With DFT (PBEsol), we obtain for W2MoSi6 (C222, No. 21) ((001) in-plane biaxial strain of -1%) (remark: without LO-TO splitting) a maximum zone-center phonon frequency (no LO-TO splitting) of 426 cm^-1.
Calculations on Na2MgSn (P6_3/mmc, No. 194) ([0001] axis strained uniaxially by +2%) with MACE-MPA-0+D3(BJ) (machine-learned potential) yield a wavenumber of the lowest-lying optical phonon at the Brillouin zone centre (negative if imaginary) of 52.07 cm^-1.
With DFT (PBE), we obtain for Li3Ag2 (P4/mmm, No. 123) a DOS near EF (about ±0.2 eV) of 0.321 states/eV per atom.
Calculations on Ge2SSe (P4/mmm) with DFT (r2SCAN) yield a ΔHf of -0.1 eV atom⁻¹.
With DFT (PBEsol), we obtain for SnZrGe2O8 (Pmm2, No. 25) a ρ of 6.230 g/cm^3, a mean nearest-neighbour distance of 1.933 Å, a cell length a of 3.214 Å, a b lattice parameter of 3.636 Å, a cell length c of 11.02 Å and an average Ge-site bond length (4 nearest neighbors) of 1.905 Å.
Calculations on AlBN2 (Cm, No. 8) (pressurized to 12 GPa) with GLLB-SC yield a calculated band gap Eg of 4.3 eV.
With PET-OMat-S (machine-learned potential), we obtain for RuCoPtAl3 (P4mm, No. 99) (remark: without LO-TO splitting) a maximum zone-center phonon frequency (no LO-TO splitting) of 380 cm^-1.
With GLLB-SC, we obtain for Ga2B3N3P2 (Cm) a calculated band gap Eg of 1.8 eV.
With revPBE, we obtain for SnHfSiO6 (P222_1, No. 17) (P2221 configuration, 0% heteroatomic pairs) a calculated band gap Eg of 2.3 eV.
Calculations on VWMo2Si8 (I-4m2) with SCAN (remark: doubtful: it includes the strain energy of another functional's geometry) yield a ΔHf of -0.4 eV atom⁻¹.
Calculations on ordered Mg0.25Zn0.75O (I-42m, No. 121) ((100) in-plane biaxial strain of -1.5%) with PET-OMat-S+D3(BJ) (machine-learned potential) yield an E_strain of 1.737 meV per atom and a mean in-plane normal stress in the tension-positive convention of -1.594 GPa.
Calculations on KTiSe2 (R3m, No. 160) (-4.5% equibiaxial strain in (0001), other strain components zero) with DFT (PBEsol) yield a mean nearest-neighbour distance of 2.680 Å, a shortest Se–X distance (X in the first shell) of 2.551 Å and a distance from Se to its farthest first-shell neighbor of 2.558 Å.
Calculations on silicon dioxide (C2/c, No. 15) ((010) in-plane biaxial strain of -0.8%) with Tersoff (force field) yield a mean atomic volume of 16 Å³ per atom. In the lab, unstrained SiO2 (C2/c) shows a volume of 17.22 Å³/atom (diffraction).
With DFT (PBEsol), we obtain for CoNi4Cu5 (P-6m2) (remark: doubtful) a DOS near EF (about ±0.2 eV) of 1.147 states/eV per atom.
Calculations on H2NiO2 (P-3m1) with r2SCAN+rVV10 yield a K0 of 74 GPa. Measurements on it find a bulk modulus of 88 GPa.
Calculations on Na2CaOF2 (P4/mmm) (-0.5% biaxial strain in the (001) plane) with DFT (PBEsol) yield a mean atomic volume of 16 Å³ per atom.
With PET-OMat-S (machine-learned potential), we obtain for YScNi2Ga10 (Pmmm, No. 47) a mean atomic volume of 17 Å³ per atom.
With vdW-DF-cx, we obtain for FeNbAs2Cl2 (P-6m2, No. 187) ((0001) in-plane biaxial strain of +1%) a DOS near EF (about ±0.2 eV) of 0.587 states/eV per atom, a spin polarization around the Fermi energy of 24.19 %, a maximum spin magnetic moment on a single atom of 0.419 μB and a mean in-plane normal stress in the tension-positive convention of 1.302 GPa.
Calculations on ZrHfInC (P-6m2, No. 187) with PET-OMat-S (machine-learned potential) yield a K0 of 117 GPa.
Calculations on Ni3CuSn2 (P-6m2, No. 187) with MACE-MPA-0 (machine-learned potential) (remark: without LO-TO splitting) yield a maximum zone-center phonon frequency (no LO-TO splitting) of 230 cm^-1.
With DFT (PBE), we obtain for 2H-aluminum nitride (+1.5% equibiaxial strain in (0001), other strain components zero) an εs of 9. As measured, unstrained AlN (wurtzite, P63mc) has a static permittivity of 8.5 (300 K).
Calculations on ZnSnO2 (Pm, No. 6) ((001) in-plane biaxial strain of +0.75%) with DFT (PBE) yield a distance from O to its farthest first-shell neighbor of 2.239 Å and a strain along the (001) plane normal of -0.897 %.
With DFT (r2SCAN), we obtain for Hf2Nb3N5 (R-3m, No. 166) a mean atomic volume of 11 Å³ per atom.
Calculations on NiFe (C2/m) (-1.5% uniaxial strain along [010]) with PW91 yield a total magnetic moment per atom of 1.6 μB/atom. Experiment gives unstrained NiFe (alloy, Fm-3m) a saturation moment per atom of 1.64 μB (magnetic induction).